formula	space group	case	method	remark	result	experimental value
PbMgC2O6	R-3	-	rMGGAC	-	theoretical smallest direct gap 5.086 eV	-
ordered In<sub>0.25</sub>Ga<sub>0.75</sub>Sb	Pmm2	-	r2SCAN meta-GGA	-	lattice constant a 4.410 Å; unit-cell edge length b 8.835 Å; length of lattice vector c 6.228 Å; ρ<sub>calc</sub> 5.550 g cm⁻³; mean distance to the closest neighbouring atom 2.677 Å	-
Ru<sub>3</sub>WC<sub>4</sub>	R3m	-	SevenNet-l3i5 (machine-learned potential)	-	E<sub>form</sub> 0.50 eV per atom	-
TaIr3	P63/mmc	-	DFT-LDA	-	mean density of states in a window of roughly ±0.2 eV centred on E<sub>F</sub> 0.354 states/eV per atom	-
Al2C	P63/mmc	-	HSE06+D3(BJ)	-	V/N 12.6 Å3/atom	-
TaCo2Ni	P4/mmm	-	HSE06 hybrid DFT	-	V/N 12.1 Å3/atom	-
Au<sub>2</sub>MgSrSi<sub>2</sub>	P-3m1	-	DFT (PBEsol)	-	lowest zone-center optical phonon frequency (negative if imaginary) 60.13 1/cm; basal-plane resistivity due to electron-phonon scattering at 300 K 24.71 uOhm cm; phonon-limited resistivity along the c axis at 300 K 59.29 uOhm cm; electron-phonon coupling constant λ 0.716; electron mean free path at 300 K 6.856 nm	-
HgGeF<sub>6</sub>	R-3	-	PET-MAD-S 1.6 (machine-learned potential)	-	V/N 13.4 Å3/atom	-
Ni<sub>4</sub>LuGe	F-43m	-	optB88-vdW	-	V/N 13.5 Å3/atom	-
Ni<sub>3</sub>CaB	P4mm	in the unit cell of CaPt<sub>3</sub>B	DFT (PBEsol)	doubtful: a control may not isolate what it is meant to, or may not be quite as described	mean density of states in a window of roughly ±0.2 eV centred on E<sub>F</sub> 0.624 states/eV per atom	-
Al<sub>2</sub>CuW<sub>3</sub>	P2/m	-	r²SCAN+rVV10	-	mean density of states in a window of roughly ±0.2 eV centred on E<sub>F</sub> 0.472 states/eV per atom	-
InAl2Ga3N6	P1	-	DFT-LDA	-	enthalpy of mixing ΔH<sub>mix</sub> from the P31m end members InGa<sub>5</sub>N<sub>6</sub> and InAl<sub>5</sub>N<sub>6</sub> -0.381 meV/atom	-
LaAg2Si2	I4/mmm	-	DFT (PBEsol)	-	lowest zone-center optical phonon frequency (negative if imaginary) 100.1 1/cm	-
BeHg3S4	I-42m	-1% biaxial strain in the (001) plane	HLE16	-	theoretical energy gap 1.56 eV	-
ZrTe2	P21/m	-	HSE06 hybrid DFT	-	theoretical smallest direct gap 1.009 eV	-
Lu2SbO2	I4/mmm	on the lattice of La2SbO2	OFR2	-	theoretical energy gap 0.00 eV	-
ordered ZnSe<sub>0.25</sub>S<sub>0.5</sub>Te<sub>0.25</sub>	Cm	+2.4% axial strain in the [100] direction	r2SCAN meta-GGA	-	lowest zone-center optical phonon frequency (negative if imaginary) 53.70 1/cm	-
TiCdLiNaO<sub>4</sub>	I-4	-	DFT (PBEsol)	-	static ε<sub>r</sub> 8.1	-
NbLuO<sub>4</sub>	P2/c	-	r2SCAN meta-GGA	-	lattice constant a 5.051 Å; unit-cell edge length b 5.358 Å; length of lattice vector c 5.246 Å; ρ<sub>calc</sub> 7.797 g cm⁻³; mean distance to the closest neighbouring atom 1.960 Å; conventional unit cell angle β 95.32 degrees	-
AlIn<sub>3</sub>Sc<sub>3</sub>N<sub>7</sub>	R3m	-	DFT (PBEsol)	-	hole conductivity effective mass (directional harmonic mean) 0.517 m₀; Hill-averaged shear modulus G<sub>H</sub> 126.2 GPa; Young's modulus E in the Hill approximation 313.6 GPa; elastic stiffness c11 386.5 GPa; elastic stiffness c12 123.5 GPa	-
NiTiB	Cmcm	-	r2SCAN meta-GGA	-	bulk resistivity at room temperature 17.3 uOhm cm	-
SnGaCu	F-43m	-	DFT (PBEsol)	-	V/N 18.7 Å3/atom	-
Pt<sub>3</sub>Se<sub>4</sub>Te<sub>2</sub>	P3m1	at 2 GPa	r²SCAN+D3(BJ)	-	mean density of states in a window of roughly ±0.2 eV centred on E<sub>F</sub> 0.293 states/eV per atom	-
SnPd<sub>2</sub>La	R-3m	-	PET-OMat-S (machine-learned potential)	-	elastic stiffness c44 21.12 GPa; VRH Poisson's ratio 0.338; polycrystalline P-wave velocity 3.689 km s⁻¹; polycrystalline transverse sound velocity 1.827 km s⁻¹; Debye temperature (elastic) 215.4 K	-
CuPdRhHf	Pmmm	-	vdW-DF3-opt1	-	V/N 14.7 Å3/atom	-
GaZnHf<sub>4</sub>	I422	-	DFT (PBEsol)	without LO-TO splitting	highest optical phonon frequency at Γ 278 1/cm	-
Pd<sub>5</sub>Os	Cmmm	-	DFT (PBEsol)	without LO-TO splitting	highest optical phonon frequency at Γ 231 1/cm	-
AuCs	P-6m2	-	DFT (PBEsol)	-	V/N 44.0 Å3/atom	AuCs (Pm-3m): volume = 38.71 Å³/atom (diffraction)
CaIrSn3	I4mm	-	r²SCAN+SOC	-	V/N 25.1 Å3/atom	-
CuNiRhTa	I-4m2	-	DFT (PBEsol)	-	lowest zone-center optical phonon frequency (negative if imaginary) 148.8 1/cm; basal-plane resistivity due to electron-phonon scattering at 300 K 15.42 uOhm cm; phonon-limited resistivity along the c axis at 300 K 7.886 uOhm cm; electron-phonon coupling constant λ 0.213; electron mean free path at 300 K 9.928 nm	-
CdSc<sub>2</sub>	P6<sub>3</sub>/mmc	-	HSE06 hybrid DFT	-	lowest zone-center optical phonon frequency (negative if imaginary) 83.71 1/cm	-
AgIn3Ga2S4Se4	P-4	-	PET-OMat-S (machine-learned potential)	-	V/N 26.7 Å3/atom	-